[v2-sregTM] herzenbergite (SSn), biaxially strained by +3% in the (100) plane (remark: doubtful: the result may owe much to the strain of another method's geometry): computed band gap Eg = 1.32 eV; vs experimental value: unstrained SSn (orthorhombic layered, Pnma): band gap = 1.15 eV (80 K, optical absorption)
[GW (G0W0@r2SCAN)] YScIn2N4 (space group R-3m): computed band gap Eg = 2.87 eV
[HISS] orthorhombic AgGa2SnSr (space group Imm2): computed band gap Eg = 0.00 eV
[SOGGA11] tetragonal Mn2PtW (space group P4/mmm): computed band gap Eg = 0.00 eV
[r2SCAN] monoclinic CuGa2LiS2Se2 (space group C2), biaxially strained by +2.4% in the (010) plane: computed band gap Eg = 1.60 eV
[HSE06+D3(BJ)] hexagonal Cl2HY (space group P63/mmc), at the lattice parameters of LaHCl2: computed band gap Eg = 4.93 eV
[B3LYP+SOC] orthorhombic CaN6 (space group Fddd): computed band gap Eg = 5.07 eV
[r2SCAN+D3(BJ)-ATM] monoclinic BiSbSe3 (space group P21/m): computed band gap Eg = 0.57 eV